Formula, Space group, measured, Theory, Volume [Å3/atom]
Sr7Ca2Al3O12F3, P1, -, r2SCAN, 13.7
TaNi9Sb2, P4/mmm, -, r2SCAN, 12.4
C16H19ClO2S, P-1, -, r2SCAN+rVV10, 9.3
ordered Rb0.5Na0.5Br, R-3m, -, r2SCAN+rVV10, 32.3
Rb2PmPuTe4, P2/m, -, r2SCAN+rVV10, 38.5
Zr2Rh2Cu2InAl, P-4m2, -, r2SCAN, 16.1
Ni14IrGe, Amm2, -, r2SCAN, 11.0
Au4SnSb3, Pm-3m, -, r2SCAN, 23.1
thallium borohydride, Imm2, -, r2SCAN, 13.0
La3Ni6P5, Pmmn, -, r2SCAN, 16.0
antiperovskite Li3HSe, -, -, r2SCAN, 12.2
Ti2CrRh9, P4/mmm, -, r2SCAN, 13.8
Ag6BrF7, R3, -, r2SCAN, 15.9
Rb3HgMn2Cl9, P-3m1, -, r2SCAN+U+rVV10, 26.6
lanthanum oxyfluoride, F-43m, LaOF (R-3m): volume = 15.96 Å³/atom (diffraction), r2SCAN, 15.8
Ni5Si3, Cmmm, -, r2SCAN, 10.7
Li3Y3ZrTe8, R-3m, -, r2SCAN+rVV10, 29.6
Mg30ZnCrO32, P4/mmm, -, r2SCAN+U, 9.3
Cs3Ce2TbS6, C2/m, -, r2SCAN+rVV10, 30.6
Mg3Cu8Ag, P3m1, -, r2SCAN, 13.8
Y3GaO, Cmcm, -, r2SCAN, 21.1
Yb2(SeO4)3, P21/c, volume = 16.63 Å³/atom (diffraction), r2SCAN, 16.8
MgTiIr4Zn2, P4/mmm, -, r2SCAN, 14.1
Ra4NiRe2O12, R-3m, -, r2SCAN+U, 14.5